Calculated properties

formula, space group, system, method, remark, result, experimental value
Ba3 Dy2 P4 S16, Pbcn, -, HSE06+D3, -, lattice parameter a 18.815 angstrom; cell parameter along the b axis 10.113 angstrom; lattice constant c 12.436 angstrom, "a = 19.112, b = 10.265, c = 12.602 Å (293 K, diffraction, on the paper's own axes)"
B2 RuGa, -, -, r2SCAN+D3, -, atomic volume 13 Å³ per atom, volume 13.64 Å³/atom (diffraction)
gold(I) iodide (AuI), P42/ncm, -, LAK, it relaxed far from the starting structure, computed band gap 2.8 eV, -
ilmenite-type nickel titanate, -, -, BEEF-vdW, without LO-TO splitting, highest phonon wavenumber at q = 0 (without LO–TO splitting) 650 1/cm, "highest zone-centre phonon 705 cm⁻¹ (powder, Raman spectroscopy)"
filled skutterudite CeOs4P12, -, -, r2SCAN+D3, -, lattice parameter a 8.055 angstrom, a = 8.063 Å (X-ray diffraction)
c-boron nitride, -, -, PBEsol, without LO-TO splitting, highest phonon wavenumber at q = 0 (without LO–TO splitting) 1047 1/cm, "highest zone-centre phonon 1056 cm⁻¹ (zinc blende (cubic), Raman scattering)"
magnesium bromide (MgBr2), P-3m1, structure from r2SCAN with the rVV10 vdW correction, RPA, -, formation energy -1.8 eV per atom, formation enthalpy -519 kJ/mol (298 K)
uranium trisilicide (USi3), Pm-3m, -, PBEsol, -, lattice parameter a 3.984 angstrom, a = 4.035 Å (Cu3Au type)